How well do first-principles methods describe C5H6MnN8 (Fdd2)?

### Volume
| source | value | notes |
|---|---|---|
| r2SCAN+rVV10 | 10.67 Å³/atom | calculated |
| experiment | 11.26 Å³/atom | 103 K, diffraction |